Computed values

Sr2Pt3Al5 (space group Ibam) | DFT (r2SCAN) | calculated bandgap: 0.0 eV
Ga$_{9}$As$_{8}$N (space group P1) | hybrid DFT (HSE06) | calculated bandgap: 0.7 eV
TcTlO$_{3}$ (space group Pm$\bar{3}$m) | DFT (r2SCAN) | calculated bandgap: 0.0 eV
Bi$_{2}$BaO$_{6}$ (space group P$\bar{3}$1m), start: r²SCAN | GW (G₀W₀@r2SCAN) | calculated bandgap: 3.3 eV [observed: band gap = 2.6 eV (powder, 295 K, diffuse reflectance)]